1. Ce2CoAgIn in Pmc21, No. 26, biaxial ε∥ = -1%, (100) plane: MACE-MPA-0 (machine-learned potential) mean atomic volume 23 Å^3/atom
2. Co2Ni3Cu2 in Cm, No. 8, [001] axis strained uniaxially by -0.8%: PET-OMat-S (machine-learned potential) mean atomic volume 11 Å^3/atom
3. MgZn5O6 in P3m1, No. 156: r²SCAN mean atomic volume 12 Å^3/atom
4. Sc4GaAlAs6 in P3m1: MACE-MPA-0 (machine-learned potential) mean atomic volume 27 Å^3/atom
5. Fe6PtNi in P4/mmm, -2% biaxial strain in the (001) plane: EAM (force field) (remark: doubtful: it relaxed to a cell whose proportions differ from the given one's by over 8%) mean atomic volume 11 Å^3/atom
6. HfZrTa3NbC6 in Cm, +2.25% uniaxial strain along [001]: GGA-PBEsol mean atomic volume 12 Å^3/atom
7. BaSrHfTiO6 in F-43m, No. 216, biaxial ε∥ = -0.8%, (001) plane: PET-MAD-S 1.6 (machine-learned potential) mean atomic volume 13 Å^3/atom
8. BeAl2CSi in P3m1, No. 156, P = 3 GPa: r²SCAN mean atomic volume 14 Å^3/atom
9. Bi2RuAlO6 in P4/mmm, No. 123: CHGNet 0.3.0 (machine-learned potential) mean atomic volume 12 Å^3/atom
10. MgV2O4 in Cmcm, No. 63: GGA-PBE mean atomic volume 10 Å^3/atom [measured: MgV2O4 (Fd-3m): volume = 10.66 Å³/atom (diffraction)]
11. MnFeNi2 in P4/mmm, -2% biaxial strain in the (001) plane: MACE-MPA-0 (machine-learned potential) mean atomic volume 11 Å^3/atom
12. Sm6Ni16P7 in Fm-3m, No. 225: GGA-PBE mean atomic volume 14 Å^3/atom